Simulation summary

hexagonal CeBr$_2$ (cerium bromide) in P6$_3$/mmc
functional: r²SCAN+rVV10
mean atomic volume: 33 A^3/atom

orthorhombic La-Cu-Ga compound LaCuGa$_2$ in Cmmm
functional: r2SCAN meta-GGA
mean atomic volume: 20 A^3/atom

cubic CaPd$_6$BAs in F$\bar{4}$3m
functional: r2SCAN meta-GGA
mean atomic volume: 15 A^3/atom

tetragonal Zn$_2$TiO$_4$ (zinc titanium oxide) in I$\bar{4}$2d
functional: r2SCAN meta-GGA
mean atomic volume: 13 A^3/atom
experiment: Zn2TiO4 (P4322): volume 10.81 Å³/atom (diffraction)

monoclinic Ba$_{15}$Zr$_4$Ti$_{12}$SnO$_{48}$ in Cm, spin polarization neglected
functional: HSE06 hybrid DFT
mean atomic volume: 13 A^3/atom

BaAuTl3 in I4mm
functional: r2SCAN meta-GGA
mean atomic volume: 30 A^3/atom

ZrAs in Fm-3m, no spin
functional: r²SCAN+rVV10
mean atomic volume: 20 A^3/atom
experiment: ZrAs (P63/mmc): volume 20.16 Å³/atom (diffraction)

orthorhombic Ag$_2$BeSiO$_4$ in Pca2$_1$
functional: r2SCAN meta-GGA
mean atomic volume: 11 A^3/atom

orthorhombic Cu$_{48}$Sn$_{15}$Sb (copper tin antimonide) in Fmm2
functional: r2SCAN meta-GGA
mean atomic volume: 14 A^3/atom

trigonal Cu$_{15}$Te$_8$ (copper telluride) in P3m1
functional: r²SCAN+rVV10
mean atomic volume: 19 A^3/atom

monoclinic ordered AgIn$_{0.5}$Ga$_{0.5}$TeSe in C2
functional: r²SCAN+rVV10
mean atomic volume: 29 A^3/atom

NbZn5 in Cmmm
functional: r2SCAN meta-GGA
mean atomic volume: 15 A^3/atom

rhombohedral Pb$_4$GeTeS$_4$ in R3m
functional: r²SCAN+rVV10
mean atomic volume: 26 A^3/atom

tetragonal La$_2$Te (lanthanum telluride) in I4/mmm
functional: r²SCAN+rVV10
mean atomic volume: 32 A^3/atom

orthorhombic RuTe$_2$, spin polarization neglected
functional: r2SCAN meta-GGA
mean atomic volume: 23 A^3/atom
experiment: RuTe2 (Pnnm): volume 22.66 Å³/atom (diffraction)

orthorhombic La-Sn compound LaSn$_5$ in Immm
functional: r²SCAN+rVV10
mean atomic volume: 28 A^3/atom

triclinic TlAg$_3$Cu$_4$Al$_8$Te$_{16}$ in P1, spin polarization neglected
functional: HSEsol
mean atomic volume: 29 A^3/atom

tetragonal Sr$_7$Bi$_3$O$_2$ (strontium bismuth oxide) in I4/mmm
functional: r2SCAN meta-GGA
mean atomic volume: 30 A^3/atom

rhombohedral ZnGaAsS in R3m
functional: r²SCAN+rVV10
mean atomic volume: 21 A^3/atom

tetragonal W-Al compound W$_2$Al in P4$_2$/mnm
functional: r2SCAN meta-GGA
mean atomic volume: 15 A^3/atom

Hg7Cd16IrSe16S8 in P1
functional: r²SCAN+rVV10
mean atomic volume: 27 A^3/atom

rhombohedral HgGa$_4$Sb$_4$Te in R3m
functional: r²SCAN+rVV10
mean atomic volume: 30 A^3/atom

tetragonal Sr$_2$Cr$_3$As$_2$O$_2$ in I4/mmm
functional: r2SCAN meta-GGA
mean atomic volume: 17 A^3/atom

rhombohedral Ba$_4$PtO$_6$ (barium platinum oxide) in R$\bar{3}$c
functional: HSE06 hybrid DFT
mean atomic volume: 17 A^3/atom
experiment: volume 17.26 Å³/atom (diffraction)